Simulation summary

r²SCAN+U run on Gd3CuO6 [P-1] finished: average linear thermal expansion coefficient at room temperature from r2SCAN+U in the full quasi-harmonic approximation = 7.8 ×10⁻⁶ K⁻¹, degree of cancellation of the positive thermal expansivity contribution by negative-γ phonon modes at room temperature (Hubbard-corrected r2SCAN) = 2 %
strained cells' levels (r²SCAN, without spin-orbit coupling) run on Hg1 Se4 Sn1 Tl2 [#121] finished: electron deformation potential = 1.1 eV
r²SCAN+rVV10 run on Bi1 Ga1 Sn1 [#107], (105)-oriented surface finished: surface energy = 0.5 J m-2
r²SCAN+rVV10 run on half-Heusler NbRuSb [#216] finished: average volume per atom = 19 Å3/atom
Boltzmann equation in r²SCAN+rVV10 run on Sn2 Te3 [#166] finished: coherence fraction κC/(κP + κC) at room temperature from r2SCAN BTE calculations = 5.00 %, mean phonon Γ/ω (r2SCAN+vdW, 300 K) = 2.1 %
r2SCAN meta-GGA run on Hf1 Li1 Na1 O3 [#15] finished: highest zone-centre vibrational wavenumber excluding the longitudinal-optical (LO) shift = 714 cm-1, Raman scattering efficiency of the strongest peak in the 120–400 cm⁻¹ range = 17.2 10⁻⁹ per cm and steradian, Raman area ratio A_peak/A_total (strongest peak within 120–400 cm⁻¹ over full spectrum) = 12 %, Raman efficiency summed over all non-longitudinal modes between 120 and 400 cm⁻¹ = 56.6 10⁻⁹ per cm and steradian
r2SCAN meta-GGA run on Ca2MgWO6 [P21/c], (11-3) surface finished: surface energy = 1.3 J m-2
anisotropic Eliashberg theory in r²SCAN run on rock-salt TaC [Fm-3m] finished: anisotropic Migdal–Eliashberg critical temperature Tc calculated with r²SCAN = 11.7 K; vs lab value: superconducting temperature 10.3 K
Boltzmann equation in r²SCAN+U run on Ca2 Co1 O6 Ta1 [#11] (remark: without scattering by spins) finished: r2SCAN+U Boltzmann-transport phonon thermal conductivity anisotropy factor (highest/lowest direction) at room temperature = 1.30, smallest principal value of the lattice thermal conductivity tensor at room temperature from the Boltzmann transport equation with r²SCAN+U = 3.56 W/m·K, mean phonon thermal conductivity κph at room temperature calculated using r2SCAN with a Hubbard U correction = 3.99 W/m·K
r²SCAN with independent particles and HSE06's gap, at long wavelengths run on Cu1 Hg1 In1 Te3 [#8] finished: independent-particle birefringence Δn in the long-wavelength limit = 0.146, index of refraction n(λ → ∞) at the independent-particle level = 3.29
r²SCAN+rVV10 run on Ca3UO6 [R-3] finished: average volume per atom = 15 Å3/atom; vs lab value: Ca3UO6 (P21): volume 14.16 Å³/atom (diffraction)
HSE06 hybrid DFT run on Ba1 Mg2 O3 [#71] finished: computed Eg (direct) = 4.93 eV, ρ = 4.92 g/cc, decomposition energy (negative if stable) = 47 meV/atom